* BaMg2(AsO4)2 [R-3]: DFT-r2SCAN shear modulus 47 GPa, E 114 GPa
* ferroelectric orthorhombic HfO2: DFT-r2SCAN shear modulus 119 GPa, E 302 GPa; vs measured: HfO2 (P21/c): shear modulus = 109.2 GPa (powder, sonic resonance at room temperature); HfO2 (monoclinic, P21/c): Young's modulus = 246 GPa (ceramic, 298 K)
* orthorhombic PdS2 [Pbca, no. 61]: r2SCAN+rVV10 shear modulus 27 GPa, E 69 GPa
* scheelite SrWO4 [I4_1/a, no. 88]: DFT-r2SCAN shear modulus 36 GPa, E 92 GPa
* Hf6NiGa2 [P-62m, no. 189]: DFT-r2SCAN shear modulus 74 GPa, E 186 GPa
* MnSc4Se7 [Cm, no. 8]: DFT-r2SCAN shear modulus 35 GPa, E 91 GPa
* BiZnVO5 [P2_1/c, no. 14]: DFT-r2SCAN shear modulus 34 GPa, E 88 GPa
* antiperovskite Nd3PbN [Pm-3m]: DFT-r2SCAN shear modulus 51 GPa, E 126 GPa
* D019 Mn3Sn: DFT-r2SCAN shear modulus 48 GPa, E 120 GPa
* AgZn2InS4 [I-4]: r2SCAN+rVV10 shear modulus 23 GPa, E 63 GPa
* Os2NbGa [Fm-3m, no. 225]: DFT-r2SCAN shear modulus 131 GPa, E 340 GPa
* V2Mn3Al [Cmmm, no. 65]: DFT-r2SCAN shear modulus 85 GPa, E 199 GPa
* Y3Ag4Ge4 [Immm, no. 71]: r2SCAN+rVV10 shear modulus 55 GPa, E 140 GPa
* YScS2 [R-3m, no. 166]: DFT-PBEsol shear modulus 52 GPa, E 135 GPa
* LiV2N3 [Cmcm, no. 63]: DFT-r2SCAN shear modulus 73 GPa, E 181 GPa
* Y2Se [R-3m, no. 166]: DFT-r2SCAN shear modulus 25 GPa, E 66 GPa
* HfSnO4 [P2/c]: DFT-r2SCAN shear modulus 88 GPa, E 230 GPa
* CaAg2Te2 [P-3m1]: DFT-r2SCAN shear modulus 16 GPa, E 42 GPa
* clinosafflorite (CoAs2): r2SCAN+rVV10 shear modulus 107 GPa, E 258 GPa
* Ca2HfN2 [P-3m1, no. 164]: r2SCAN+rVV10 shear modulus 37 GPa, E 98 GPa
* ZnInON [Pca21]: DFT-r2SCAN shear modulus 47 GPa, E 127 GPa
* Ho3Sc2S7 [Cm]: DFT-PBEsol shear modulus 46 GPa, E 118 GPa
* GaS [R3m, no. 160]: r2SCAN+D4 shear modulus 23 GPa, E 56 GPa
* C6O2N4F6 [P2_1/c, no. 14]: r2SCAN+rVV10 shear modulus 7 GPa, E 17 GPa